Calculated properties

With GGA-PBEsol, we obtain for a neutral missing zinc atom (v_Zn) in Hf4ZnGaN2 (space group #187) (32-atom simulation cell, with respect to the elemental phases) a formation energy of 2.43 eV.

Calculations on Sb substituting for Se in MgCd3SeTe3 (space group Amm2) (1 in 4) with GGA-PBEsol yield a substitutional energy of 1.93 eV.

Calculations on Mg substituting for Se (site 3 of 3) in HfSe3 (space group P21/m) (1 in 24) with rVV10 yield a substitutional energy of 1.55 eV.

Calculations on N substituting for C in CsCuC2 (space group P42/mmc) (1 in 16) with GAM (remark: doubtful) yield a net spin magnetization integrated over the cell of 0.926 μB.

Calculations on lutetium incorporated on the tin sublattice (Lu_Sn) in alpha-PbO2-type SnO2 (space group #60) (12.5% Lu doping) with r²SCAN yield a calculated largest Eg near the Fermi energy of 2.236 eV and a calculated ε(lowest unoccupied) − ε(highest occupied) of 0.000 eV. Experiment gives SnO2 (Pbcn) a band gap of 3.74 eV (film, optical transmission).

With GGA-PBEsol, we obtain for Ta substituting for Mo in Nb2MoSi2 (space group P4/mbm) (1 in 6) an average DOS within approximately ±0.4 eV of the Fermi level of 0.618 states/eV per atom.

With r²SCAN, we obtain for the (001) surface plane of Y6CoCu5 (space group #71) (thickness t = 7.2 Å) a vacuum work function of 3.23 eV.

Calculations on niobium incorporated on the titanium sublattice (Nb_Ti) (next to 6 Al, 2 Cu and 4 Ti) in Ti6CuAl5 (space group #65) (1 out of 18) with GGA-PBEsol yield an average DOS within approximately ±0.4 eV of the Fermi level of 0.879 states/eV per atom.

With HSE, we obtain for the (100) surface plane of CoPd2 (space group #12) (thickness t = 14.5 Å) a vacuum work function of 4.53 eV.

With HSE, we obtain for the (010) surface plane of Si5CGe4 (space group #8) (thickness t = 5.6 Å) an average DOS within approximately ±0.2 eV of the Fermi level of 0.157 states/eV per atom.

With HISS, we obtain for Ag4CuAl3 (space group #10) an average DOS within approximately ±0.4 eV of the Fermi level of 0.210 states/eV per atom.

Calculations on a neutral carbon interstitial (C_i) in Cu6BiO8 (space group #225) (simulation box of 30 atoms) with DFT-LDA yield an average DOS within approximately ±0.4 eV of the Fermi level of 0.469 states/eV per atom.